Simulation summary

Task: estimate the r²SCAN result for the neutral point defect H$_\text{i}$ in monoclinic PZT 50/50 [Pm] (30 atoms per supercell).
Answer: largest displacement of a host atom 0.270 Å

Q: What does PBEsol give for the neutral point defect Ti$_\text{Nb}$ in cubic TiNbCo$_{4}$ [F-43m] (24 atoms per supercell)?
A: The mean radial displacement of the defect's first coordination shell (positive outward) is -0.010 Å and the largest displacement of a host atom is 0.028 Å.

Q: What does PBE0 give for Hg substituting for Al in AlAsN2O [Cc] (1 in 6)?
A: The calculated widest gap in the density of states around E$_{F}$ is 2.908 eV, the calculated energy gap between occupied and unoccupied states is 1.824 eV, the net spin magnetization integrated over the cell is 1 μ_B and the highest spin moment of any atom is 0.367 μ_B.

Task: estimate the PBEsol result for the point defect O$_\text{N}$ (next to 4 Hf and 2 Ti) in tetragonal HfTi$_{2}$N$_{3}$ [I4/mmm] (on 1 of 15 sublattice sites).
Answer: substitutional energy -1.42 eV

Q: What does rev-vdW-DF2 give for monoclinic zirconium triselenide [P2$_{1}$/m]?
A: The volume per atom is 23.8 Å³ per atom.
Experimentally, it has a volume of 23.89 Å³/atom (diffraction).

Q: What does PBE give for the orthorhombic BaCoMnGe$_{2}$ (010) surface [Fdd2] (slab thickness = 5.3 Å)?
A: The avg. NN distance r$_{NN}$ is 2.571 Å, the slab thickness d between the centres of the outermost atoms is 3.919 Å and the min. internuclear distance is 2.377 Å.

Q: What does HSE06@PBE give for monoclinic ordered Rb$_{0.5}$Li$_{0.5}$F [C2/c]?
A: The calculated minimum direct band gap is 8.659 eV.

Task: estimate the PBEsol result for Co substituting for Pt (next to 5 Al, 3 Cu and 3 Pt) in Pt2CuAl2 [P3m1] (1 in 12).
Answer: unit-cell edge length a 4.144 Å, unit cell dimension c 5.139 Å, average distance from the dopant site to its 11 nearest neighbors 2.546 Å and ΔV$_{atom}$/V$_{atom}$ -1.453 %

Task: estimate the PBE+D4 result for the rhombohedral Ga$_{2}$Al$_{3}$As$_{4}$Sb (11-20) surface [R3m] (slab thickness = 4.1 Å).
Answer: calculated band gap E$_{g}$ 1.67 eV

Q: What does r2SCAN+D3(BJ) give for Cd2TeSe [P-4m2] (remark: doubtful: it includes the strain energy of another functional's geometry)?
A: The enthalpy of mixing ΔH$_{mix}$ from the F-43m end members CdTe and CdSe is 14.27 meV/atom.

Q: What does HSE06 give for the (100) surface of rutile (titania) (slab thickness = 11.6 Å)?
A: The CBM depth below vacuum is 5.11 eV.
As measured, TiO2 (rutile, P42/mnm) has an electron affinity of 4 eV (single crystal, vacuum-reduced n-type, derived using Au work function 4.9 eV, Au Schottky barrier height).

Task: estimate the PBE result for the neutral point defect V$_\text{Ag}$ in face-centered cubic elemental silver (27-atom cell, μ$_{i}$ = μ$_{i}$(pure element)) (remark: doubtful).
Answer: defect formation energy 0.67 eV
Measurements on Ag (Fm-3m) find a vacancy formation energy of 1.1 eV (monovacancy).

Q: What does PBE give for the neutral point defect V$_\text{Pt}$ in tetragonal PtPdSi [I-4m2] (24-atom cell, μ$_{i}$ = μ$_{i}$(pure element)) (remark: doubtful: it includes the strain energy of another functional's geometry)?
A: The defect formation energy is 1.89 eV.

Task: estimate the LDA result for a 2D form of tetragonal SnCuO$_{2}$ [P4mm] (2-layer).
Answer: cleaving energy 0.28 J m⁻²

Q: What does r2SCAN+D3(BJ) give for monoclinic ordered SnS$_{0.5}$Se$_{1.5}$ [P2$_{1}$/m] (remark: doubtful)?
A: The hole conductivity effective mass (directional harmonic mean) is 0.685 mₑ.

Q: What does PBE+D3(BJ) give for the rhombohedral Sn$_{4}$C$_{3}$Ge (11-20) surface [R3m] (slab thickness = 3.8 Å)?
A: The calculated minimum direct band gap is 0.639 eV.